{"formula": "Ag-Zn compound Ag5Zn", "sg": "Cm", "xc": "r2SCAN", "calculated electronic band gap [eV]": 0.00}
{"formula": "Mg-Pd-Cu compound Mg5Pd4Cu", "sg": "P4/mmm", "xc": "r2SCAN", "calculated electronic band gap [eV]": 0.00}
{"formula": "strontium manganite (SrMnO3)", "sg": "C2/m", "xc": "HSE06", "calculated electronic band gap [eV]": 3.93, "measured": "SrMnO3 (4H hexagonal perovskite, P63/mmc): band gap 2.5 eV (film, UV-Vis transmission)"}
{"formula": "GdYO2Cl2", "sg": "P4mm", "xc": "HSE06", "calculated electronic band gap [eV]": 6.32}
{"formula": "Mg14NiVO16", "sg": "P4/mmm", "xc": "HSE06", "calculated electronic band gap [eV]": 2.82}
{"formula": "C8H10Cl2N6Zn", "sg": "C2/c", "xc": "HSE06", "calculated electronic band gap [eV]": 3.08}
{"formula": "KCeCr2O8 (potassium cerium chromium oxide)", "sg": "P-3m1", "xc": "r2SCAN+U", "calculated electronic band gap [eV]": 0.25}
{"formula": "LaCeO2Se", "sg": "P3m1", "xc": "r2SCAN", "calculated electronic band gap [eV]": 0.53}